We ran MACE-MPA-0 (machine-learned potential) on La2TiCoO6 in Fm-3m, No. 225 and found that its volume is 12.3 Å³ per atom.
When FeCoF2Cl2 in Cmmm is calculated with GGA-PBEsol, the lowest optical phonon at the zone centre (negative if imaginary) is 74.59 cm⁻¹.
When W3SnSSe7 in P3m1, No. 156 is calculated with LDA, the density of states within about 0.4 eV of the Fermi level is 0.169 states/eV per atom.
When MoCo9 in P-6m2 is calculated with revPBE, the net moment is 1.34 μB per atom.
When B2NP in P-6m2, No. 187 is calculated with optB88-vdW, the volume is 12.6 Å³ per atom.
When Sr3HfZrO7 in I4mm is calculated with WC, the hole mass (harmonic mean over directions) is 1.354 m_e.
We ran revTPSS on SnGeO4 in Pnc2 (+3% biaxial strain in the (001) plane) and found that its mean electron mass is 0.15 electron masses.
We ran HSEsol on spinel MnCr2S4 in Fd-3m (remark: not the ground state) and found that its net moment is 1.57 μB per atom. In the lab, it shows a net moment of 0.176 μB/atom (roughly, in a non-collinear structure of the Yafet–Kittel type, at 1.8 K, by SQUID magnetometry, on a single crystal).
We ran PET-OMat-S (machine-learned potential) on TaWNi6 in P-6m2, No. 187 and found that its energy of formation is -0.18 eV per atom.
When InSc4N5 in R-3m is calculated with HSE, the calculated band gap is 1.52 eV.
We ran PBE+D3(BJ) on TiWMo2S8 in P3m1, No. 156 and found that its energy of formation is -1.05 eV per atom.
We ran PET-OMat-S (machine-learned potential) on CdHgSTe in P3m1, No. 156 and found that its energy of formation is -0.28 eV per atom.
When fluorite-type nickel disilicide (+2% isotropic strain within the (111) plane) is calculated with GFN1-xTB (tight binding) (remark: without LO-TO splitting), the top optical phonon is 201 cm⁻¹.
We ran MACE-MPA-0 (machine-learned potential) on Ba2PNbO6 in P4/mmm, No. 123 (remark: doubtful: it relaxed to a cell whose proportions differ from the given one's by over 8%) and found that its elastic constant C44 is 33.28 GPa.
When chromium(II) fluoride (CrF2) in P21/c, No. 14 (+2.4% isotropic strain within the (100) plane) is calculated with LDA, the net moment is 1.33 μB per atom.
When a sheet of molybdenum diselenide (MoSe2) is calculated with GFN1-xTB (tight binding), the mean electron mass is 0.59 electron masses.
We ran GGA-PBEsol on Pb2TiHfO6 in Amm2, No. 38 (remark: doubtful) and found that its mean electron mass is 1.00 electron masses.
We ran MS2 on BaPbSn2O6 in Amm2, No. 38 (+0.8% isotropic strain within the (001) plane) and found that its calculated smallest direct gap is 1.668 eV.
We ran GGA-PBE on CdHgZn2S4 in P1, No. 1 (ordering with Cm symmetry, 54% of pairs unlike) (remark: doubtful: it includes the strain energy of another functional's geometry) and found that its energy relative to the Cm order with 46% unlike pairs is -20.34 meV/atom.
We ran PET-OMat-S (machine-learned potential) on KAg2BN2 in I4/mmm, No. 139 and found that its volume is 15.5 Å³ per atom.
We ran GGA-PBEsol on GaAl2PAs2 in P3m1, No. 156 (P = 1.5 GPa) and found that its volume is 21.6 Å³ per atom.
We ran HSE on MgZn3Se2Te2 in P3m1 (+2.4% biaxial strain in the (0001) plane, other dimensions held) and found that its calculated smallest direct gap is 1.621 eV.
We ran GGA-PBE on beta-tin germanium in I41/amd, No. 141 (remark: without LO-TO splitting) and found that its top optical phonon is 159 cm⁻¹. Experiment gives Ge (Fd-3m) a highest zone-centre phonon of 301 cm⁻¹ (Raman spectroscopy).
When BaSrV2O6 in P-6m2 (spins ferromagnetic) is calculated with r²SCAN, the largest spin moment on one atom is 0.077 μB.